DFT results

[r2SCAN meta-GGA] GaAlN₂ in P-4m2, +1.6% (001) biaxial strain, out-of-plane dimension fixed: energy relative to the unstrained cell = 7.357 meV/atom, mean in-plane stress, positive in tension = 6.805 GPa
[r2SCAN meta-GGA] Ca₂AuAs in Fm-3m: computed band gap = 0.48 eV
[PET-OMat-S (machine-learned potential)] LaYNi4In2 in P-6m2: bulk modulus = 82 GPa
[DFT-LDA] LaYGaGe in Amm2: volume = 23.9 Å³/atom
[r2SCAN meta-GGA] TaNbPt₂ in C2/m: lattice constant a = 9.265 Å, lattice constant b = 5.577 Å, lattice constant c = 6.826 Å, density = 17.01 g/cm³, mean distance to the nearest neighbour = 2.782 Å, β of the conventional cell = 132.7 °
[r2SCAN meta-GGA] LaIn₂BiTe₄ in P2/m, biaxially strained by +2.4% in the (001) plane: lattice constant a = 8.164 Å, lattice constant b = 4.701 Å, lattice constant c = 8.090 Å, density = 6.174 g/cm³, mean distance to the nearest neighbour = 3.269 Å, shortest distance from Te to its first shell of neighbours = 3.220 Å
[HSE06 hybrid DFT] RhPTe in P2₁3: computed smallest direct gap = 1.706 eV
[DFT-LDA] AgCuAl2 in Cm: density of states within about 0.2 eV of the Fermi level = 0.326 states/eV per atom, mean Fermi velocity = 9.498 10⁵ m/s, Drude plasma energy (mean over directions) = 8.107 eV, resistivity times mean free path, ρλ (mean over directions) = 8.478 10⁻¹⁶ Ω m²
[MACE-MPA-0 (machine-learned potential)] ZrVW in P4/nmm (remark: without LO-TO splitting): top optical phonon = 251 cm-1
[PET-OMat-S (machine-learned potential)] HgZn₃Se₄ in R3m (remark: without LO-TO splitting): top optical phonon = 220 cm-1
[PET-MAD-S 1.6 (machine-learned potential)] K2NiF4-type barium orthostannate: volume = 16.4 Å³/atom; vs observed: volume = 16.17 Å³/atom (diffraction)
[r2SCAN+D4] MgCd₃S₂TeSe in Cm: mean electronic relative permittivity = 5.657, long-wavelength refractive index (mean over directions) = 2.378